## Na$_3$NbO$_{14}$P$_3$Sb (space group Cc)
r2SCAN results
atomic volume: 12.6 Å³/atom

## Ni3Sb (space group P63/mmc)
r2SCAN results
atomic volume: 12.6 Å³/atom
experimental value: Ni3Sb (Pmmn): volume = 13.02 Å³/atom (diffraction)